Simulation summary

r²SCAN+D3(BJ) gives a two-dimensional crystal of MoTe₄W (#8) (2 monolayers) (remark: doubtful) an EA of 3.84 eV. rev-vdW-DF2 gives F₂O₂W (#26) (remark: doubtful) an average nearest-neighbor distance of 1.820 angstrom. GGA-PBEsol predicts that a neutral O vacancy (next to 1 Al) in In2GaAlO6 (P-6m2) (30-atom cell, from the pure elements) (remark: doubtful: it includes the strain energy of another functional's geometry) has a formation energy E_f of 4.62 eV. Measurements on AgInO2 (R-3m) find a = 3.277, c = 18.878 Å (diffraction). GGA-PBE predicts that delafossite AgInO₂ has a lattice parameter along the a axis of 3.340 angstrom, a unit cell dimension c of 19.09 angstrom, a mass density of 6.882 g cm⁻³, an average nearest-neighbor distance of 2.127 angstrom and a minimum interatomic distance of 2.098 angstrom.